First-principles data

| Compound | Symmetry | Theory | Rigidity modulus [GPa] | E-modulus [GPa] | Poisson's ratio (μ) | ρ_calc [g/cc] | B [GPa] | Universal anisotropy | experiment |
|---|---|---|---|---|---|---|---|---|---|
| YSc2Sb | Cmcm | r2SCAN+rVV10 | 44.8 | 111 | 0.24 | 4.92 | 70.7 | 0.63 | - |
| Ba3SrCa2 | P4/mmm | r2SCAN | 4.0 | 10.7 | 0.33 | 2.83 | 10.4 | 9.7 | - |
| cubic zirconium trialuminide | - | r2SCAN | 73.3 | 180 | 0.23 | 4.19 | 111 | 0.05 | ZrAl3 (tetragonal, I4/mmm): density = 4.1 g/cm³; ZrAl3 (I4/mmm): Young's modulus = 200 GPa (295 K, Berkovich nanoindentation), Poisson's ratio = 0.19 (single crystal) |
| MnRu3Al2 | Cmmm | r2SCAN | 126 | 317 | 0.26 | 8.60 | 216 | 0.15 | - |
| NiPt5Se12 | C2/m | r2SCAN+rVV10 | 25.8 | 65.0 | 0.26 | 8.52 | 29.3 | 4.4 | - |
| Co4MnS8 | C2/m | r2SCAN | 44.9 | 111 | 0.24 | 4.48 | 59.9 | 1.3 | - |
| BaCa8Mg4 | I4/mmm | r2SCAN | 8.5 | 22.4 | 0.32 | 1.86 | 20.2 | 1.4 | - |
| SrRhIr2Ga4 | R-3m | r2SCAN | 55.7 | 142 | 0.28 | 10 | 100 | 1.2 | - |